DFT results

When tetragonal GeO6PbTi2 [P4mm] is calculated with DFT (PBEsol) (remark: doubtful: the cell is unstable against strain in DFT), the C11 is 243.7 GPa, the C12 is 47.17 GPa, the C13 is 59.65 GPa, the C33 is 46.45 GPa and the C44 is 23.37 GPa.
We ran HSEsol on cubic GeTi [F-43m] and found that its calculated lowest direct band-gap energy E_dir is 0.698 eV.
When rock salt NY is calculated with optB88-vdW, the average volume per atom is 15 Å3/atom. As measured, it has a volume of 14.65 Å³/atom (diffraction).
We ran RPBE on orthorhombic HfO8Si2Zr [Immm] and found that its ΔHf is -2.7 eV atom⁻¹.
When NaReO4 [I41/a] is calculated with RPBE (remark: doubtful), the harmonic mean of the directional hole effective masses is 4.599 m_e.
We ran DFT (PBE) on tetragonal AgCdHf2 [P4mm] ((001) plane strained biaxially by +3%, remaining dimensions unchanged) (remark: doubtful: differences from other cells or methods may come from unequal k-meshes, smearings or other settings) and found that its lowest optical-branch frequency at the BZ center (negative for an imaginary mode) is 72.94 1/cm.
We ran PET-OMat-S (machine-learned potential) on monoclinic GePt4Si3 [Pm] and found that its average volume per atom is 16 Å3/atom.
When tetragonal CHf5N4 [I4/m] is calculated with DFT (PBE) (remark: doubtful: it includes the strain energy of another functional's geometry), the ΔHf is -1.6 eV atom⁻¹.
We ran PBE+D3(BJ) on orthorhombic ZnGeN2 [Pna21] (+3% shear strain between [001] and [010]) and found that its me* is 0.17 m_e.
We ran DFT (PBEsol) on hexagonal AlInS3 [P6_3/mmc] and found that its ΘD (elastic) is 353.7 K.
We ran PET-OMAD-S (machine-learned potential) on Bi2TiAlO6 [P4/mmm] (at 1.5 GPa) and found that its average volume per atom is 11 Å3/atom.
We ran GW (G₀W₀@PBE) on hexagonal Na2S [P6_3/mmc] (at 2 GPa) and found that its calculated lowest direct band-gap energy E_dir is 3.391 eV.
We ran DFT (PBEsol) on cubic AlBa2O6Ta [Fm-3m] (relaxed from Fm-3m) and found that its shear modulus (VRH average) is 104.6 GPa, its E_VRH is 261.9 GPa, its C11 is 275.1 GPa, its C12 is 126.1 GPa and its C44 is 131.4 GPa.
We ran DFT (PBEsol) on β1-Ni3Si ((001) plane strained biaxially by +2%, remaining dimensions unchanged) (remark: doubtful) and found that its DOS within ~0.2 eV of EF is 0.470 states/eV per atom.
When trigonal AlB3N3P [P3m1] is calculated with PBE+D3(BJ), the calculated lowest direct band-gap energy E_dir is 1.686 eV.
When hexagonal C2NbSi [P6_3mc] (at 10 GPa) is calculated with DFT (PBEsol), the volume strain εV is -4.463 %.
When beta-quartz O2Si (+3% isotropic strain within the (0001) plane) is calculated with DFT (PBE), the unit-cell parameter a is 5.261 Å, the unit-cell edge length c is 5.382 Å, the ρ is 2.320 g/cc, the mean nearest-neighbor separation is 1.632 Å, the d_min(O–first shell) is 1.632 Å and the distance from O to its farthest first-shell neighbor is 1.632 Å. In experiments on unstrained O2Si (high-temperature quartz, P6222), the density is 2.52 g/cm³ (high-temperature form). In experiments on unstrained O2Si (β-quartz (high temperature), P6222), a = 4.999, c = 5.457 Å (high-temperature phase).
We ran DFT (PBE) on orthorhombic BaO3Ti [C222_1] and found that its distance from O to its farthest first-shell neighbor is 2.004 Å.
We ran DFT (PBE) on rhombohedral LaO6Sc2Y [R32] and found that its calculated lowest direct band-gap energy E_dir is 3.983 eV.
We ran DFT (PBEsol) on tetragonal Be12Pt [I4/mmm] and found that its DOS within ~0.4 eV of EF is 0.147 states/eV per atom.
We ran r²SCAN+D4 on cubic Cu2O [Pn-3m] (sheared by +1.5% between the [001] and [110] axes) and found that its harmonic mean of the directional hole effective masses is 0.492 m_e. Measurements on unstrained Cu2O (Pn-3m) find a hole mass of 0.61 m_e.
We ran r2SCAN meta-GGA on monoclinic GeIn2O7Si [Cm] (remark: doubtful) and found that its harmonic mean of the directional hole effective masses is 2.226 m_e.
When 33R-CSi is calculated with GFN1-xTB (tight binding), the harmonic mean of the directional hole effective masses is 0.933 m_e. Measurements on CSi (4H, P63mc) find a hole mass of 1 m_e (300 K).
We ran MS2 on cubic Ir3MnN [Pm-3m] (remark: not the ground state) and found that its net magnetic moment μ is 1.0 Bohr magnetons per atom.
When orthorhombic MoNbSi4TiV [Pmm2] ((010) plane strained biaxially by +2.4%, remaining dimensions unchanged) is calculated with r2SCAN meta-GGA, the calculated E_gap is 0.0 eV.
We ran DFT (PBEsol) on rhombohedral AlInPSb [R3m] (-1% isotropic strain within the (0001) plane) and found that its energy relative to the unstrained structure is 2.176 meV/atom and its average in-plane normal stress (+ tensile, − compressive) is -1.286 GPa.
We ran DFT (PBEsol) on hexagonal O4SiSn [P6_3] and found that its ρ is 3.034 g/cc, its mean nearest-neighbor separation is 1.674 Å, its unit-cell parameter a is 5.324 Å, its unit-cell edge length c is 9.402 Å and its average distance from the Sn site to its 4 nearest neighbors is 1.930 Å.
We ran DFT (PBEsol) on a two-dimensional crystal of Cl2Co and found that its work function is 6.0 eV.
We ran HSE06@PBE on monoclinic HfN8Si5 [Pm] (+3.6% isotropic strain within the (001) plane) and found that its calculated E_gap is 4.3 eV.
When tetragonal Al2LuO6Y [I-42m] (in the LaLuAl2O6 lattice) is calculated with DFT (PBEsol), the me* is 0.71 m_e.
When tetragonal AgAl2Ti [P4/mmm] is calculated with LAK, the ΔHf is -0.2 eV atom⁻¹.
We ran DFT (PBEsol) on PbSc2ZrO6 [P21/c] and found that its average distance from the Pb site to its 4 nearest neighbors is 2.474 Å.